compound	symmetry	case	theory	remark	result	experimental value
trigonal Rh8HfCa3	P3m1, #156	-	HSE06	doubtful: it includes the strain energy of another functional's geometry	enthalpy of formation -0.51 eV/atom	-
V2GaC	P63/mmc	+1% uniaxial strain along [1-100]	HSE06	-	density of states N(E) averaged over approximately EF ± 0.2 eV 0.433 states/eV per atom	-
orthorhombic Ni7PdPtCo3	Pmmm, #47	-	EAM (force field)	-	G_Hill 66.08 GPa; modulus of elasticity (Hill average) 176.7 GPa; Voigt-Reuss-Hill Poisson ratio ν_VRH 0.337; vL (polycrystal) 5.033 km s⁻¹; polycrystalline transverse sound velocity 2.495 km s⁻¹; Debye temperature from elastic constants 368.4 K	-
cubic NiTa7	Im-3m, #229	-	r2SCAN	-	lattice constant a 6.490 Å; density 16.10 g/cm^3; mean nearest-neighbor separation 2.810 Å; min. Ta–1NN distance 2.810 Å; d_max from Ta to its first coordination shell 2.810 Å	-
VTe	Cmcm	+2.4% uniaxial strain along [100]	SevenNet-0 (machine-learned potential)	doubtful: it relaxed to a cell whose proportions differ from the given one's by over 8%	strain energy per atom 2.433 meV per atom; σ (uniaxial, tension positive) 1.543 GPa	-
monoclinic NbSr2N3	C2/c, #15	+2% equibiaxial strain in (001), other strain components zero	PBEsol	doubtful	effective mass of electrons 2.27 m_0	-
Pd5AuBi4	Immm	-	r2SCAN-L	-	calculated band gap 0.00 eV	-
orthorhombic copper zinc silicon selenide	Pmn2_1, #31	-	LDA	-	enthalpy of formation -0.28 eV/atom	-
orthorhombic copper germanium selenide	Cmc2_1, #36	-1.5% equibiaxial strain in (010), other strain components zero	r2SCAN	-	calculated minimum direct band gap 0.251 eV	unstrained Cu2GeSe3 (Imm2): band gap = 0.8 eV (thermal gap)
rhombohedral Zn4CdSe4Te	R3m, #160	ε_biax = +2% in the (0001) plane	HSE06	-	calculated minimum direct band gap 0.798 eV; strain energy per atom 5.957 meV per atom; average of the two in-plane principal stresses (tension taken as positive) 2.018 GPa	-
trigonal Al2ScInN4	P3m1, #156	at the lattice parameters of InGaAl2N4	PBEsol	without LO-TO splitting	highest optical phonon frequency at Γ 806 cm-1	-
trigonal Pt2ZrS2Se4	P3m1, #156	-	vdW-DF2	-	enthalpy of formation -0.77 eV/atom	-
tetragonal Mo2NbTa3	I4/mmm, #139	+1% equibiaxial strain in (001), other strain components zero	r2SCAN	-	density of states N(E) averaged over approximately EF ± 0.4 eV 1.000 states/eV per atom; strain energy per atom 4.914 meV per atom; average of the two in-plane principal stresses (tension taken as positive) 4.780 GPa	-
monoclinic GaAlRe2Si2	P2_1/m, #11	-	HSE06	-	calculated band gap 0.98 eV	-
Y3Sc3Al2N8	R3m	-	HSE06	-	enthalpy of formation -1.65 eV/atom	-
FeIr4In3	P4/mmm	-	r2SCAN	-	atomic volume 16.0 Å^3/atom	-
molybdic oxide-II	P2_1/m, #11	-3% strain applied along the [100] axis	rev-vdW-DF2	-	atomic volume 12.6 Å^3/atom	unstrained MoO3 (Pnma): volume = 12.69 Å³/atom (diffraction)
tetragonal ReNi4	I4/m, #87	-	PET-OMat-S (machine-learned potential)	-	second-order elastic constant C44 154.3 GPa; Voigt-Reuss-Hill Poisson ratio ν_VRH 0.303; vL (polycrystal) 5.575 km s⁻¹; polycrystalline transverse sound velocity 2.963 km s⁻¹; Debye temperature from elastic constants 437.0 K	-
tetragonal IrSr2H5	I4mm, #107	-	MACE-MPA-0 (machine-learned potential)	-	atomic volume 14.1 Å^3/atom	-
monoclinic Sn4Rh5CoLa4	Pm, #6	-	HSE06	-	calculated band gap 0.00 eV	-
tetragonal Ru2PtNiBa2Ge4	P-4m2, #115	+2.25% equibiaxial strain in (001), other strain components zero	PBEsol	-	density of states N(E) averaged over approximately EF ± 0.2 eV 0.454 states/eV per atom; average of the two in-plane principal stresses (tension taken as positive) 4.214 GPa	-
cubic niobium metal	Im-3m, #229	-	PBEsol	-	atomic volume 17.5 Å^3/atom	volume = 18.07 Å³/atom (diffraction)
hexagonal CdCaPH	P6_3mc, #186	ε_biax = +2% in the (0001) plane	PBEsol	-	strain energy per atom 5.303 meV per atom; average of the two in-plane principal stresses (tension taken as positive) 2.312 GPa	-
CoPdO2 delafossite	-	under +2.4% shear between [1-100] and [0001]	MACE-MPA-0 (machine-learned potential)	-	strain energy per atom 0.349 meV per atom; τ_shear 0.430 GPa	-
trigonal VW3S2Se4Te2	P3m1, #156	-	r2SCAN+D3(BJ)	-	total magnetic moment per atom 0.08 μB/atom	-
trigonal Al3In3As2Sb4	P3m1, #156	at the lattice parameters of Ga3Al3As2Sb4	r2SCAN	-	B0 82 GPa	-
orthorhombic Au5Mn	Cmmm, #65	-	HSE06	-	enthalpy of formation -0.18 eV/atom	-
Mg2CdZnO4	P3m1	+2.4% biaxial strain in the (0001) plane	optPBE-vdW	-	reciprocal of the direction-averaged inverse hole effective mass 1.030 m_0; strain energy per atom 6.847 meV per atom; average of the two in-plane principal stresses (tension taken as positive) 3.342 GPa	-
TaPtSe2Te2	P-3m1	-	rVV10	without LO-TO splitting	highest optical phonon frequency at Γ 215 cm-1	-
TiTa4Cr5	P4/mmm	-	vdW-DF2	doubtful: it includes the strain energy of another functional's geometry	enthalpy of formation 0.05 eV/atom	-
monoclinic SnCdAg2STe3	Cc, #9	-	N12	-	enthalpy of formation -0.19 eV/atom	-
tetragonal magnesium scandium selenide	P-42m, #111	-	r2SCAN	-	calculated band gap 2.53 eV	MgSc2Se4 (Fd-3m): optical gap = 2.3 eV (a weak edge, below a stronger one near 2.8 eV, at 295 K, from a Tauc plot of absorption, on a powder)